First-principles data

According to PBEsol, CsSeTl (P4/nmm) (remark: doubtful) has an average electron effective mass of 0.45 m_0.
According to AM05, AsNiZn (F-43m) (remark: doubtful: it includes the strain energy of another functional's geometry) has a formation energy from the elements of -0.15 eV/atom.
According to PBEsol+SOC, Co4MoTa (P-3m1) has a DOS within ~0.4 eV of EF of 1.509 states/eV per atom, a largest single-site spin moment (m_max) of 1.182 μ_B and a maximum absolute site-resolved orbital moment m_orb of 0.067 μ_B.
According to r2SCAN+rVV10, Hf5PbSe8 (C2/m) (-1% (100) biaxial strain) has a first-shell Se bond distance (max.) of 3.111 Å and an out-of-plane strain normal to (100) of 0.764 %.
According to LDA, GeZnO2 (P4mm) has a DOS within ~0.4 eV of EF of 0.129 states/eV per atom.
According to PET-MAD-S 1.6 (machine-learned potential), CdLa6SiZn4 (Cmmm) has a compression modulus of 49 GPa.
At the PET-OMat-S (machine-learned potential) level, CsMnFeO6 (P312) shows an atomic volume of 16.3 Å^3/atom.
According to r2SCAN, MoSSc2 (R-3m) has a total magnetic moment per atom of 0.38 μ_B/atom.
At the r2SCAN level, AsCa (P-62m) shows an atomic volume of 26.5 Å^3/atom. Experimentally, AsCa (P-62m) has a volume of 26.39 Å³/atom (diffraction).
At the LDA level, Fe5GaSn2 (I4/mmm) (remark: doubtful: it relaxed to a cell whose proportions differ from the given one's by over 8%) shows a total magnetic moment per atom of 0.40 μ_B/atom.
At the PBEsol+D3(BJ) level, Hg2LiS4Tl (I-42m) shows a lowest ω_opt(Γ) (< 0 if imaginary) of 31.80 cm⁻¹.
According to LDA, HfSnS2Te2 (P-3m1) has a DOS within ~0.2 eV of EF of 0.206 states/eV per atom.